Computed values

YIn<sub>2</sub>N<sub>3</sub> (#164)
functional: DFT (PBEsol)
cell volume per atom: 13.1 Å3/atom

Y<sub>2</sub>Ni<sub>2</sub>SiTe (#160)
functional: PET-MAD-S 1.6 (machine-learned potential)
cell volume per atom: 19.9 Å3/atom

CsCl-type LiHg (Pm-3m), -1.5% uniaxial strain along [110]
functional: DFT (PBEsol)
cell volume per atom: 17.5 Å3/atom
experiment: unstrained LiHg (Pm-3m): volume 17.76 Å³/atom (diffraction)

Bi<sub>2</sub>Se (#164), (10-10) plane strained biaxially by +1.2%
functional: DFT (PBEsol)
cell volume per atom: 30.4 Å3/atom

HgTe (#154)
functional: DFT-LDA
cell volume per atom: 28.8 Å3/atom
experiment: HgTe (F-43m): volume 33.85 Å³/atom (diffraction)

Ge<sub>3</sub>Si<sub>3</sub>N<sub>8</sub> (#44), (001) plane strained biaxially by +1%
functional: PET-OMat-S+D3(BJ) (machine-learned potential)
cell volume per atom: 9.2 Å3/atom

ScAlO<sub>3</sub> (#12), uniaxial strain ε = -0.75% along [100]
functional: PET-OMat-S+D3(BJ) (machine-learned potential)
cell volume per atom: 11.3 Å3/atom
experiment: unstrained ScAlO3 (Pnma): volume 9.30 Å³/atom (283 K, diffraction)

VMo2C3 (P-6m2)
functional: DFT (PBE)
cell volume per atom: 10.1 Å3/atom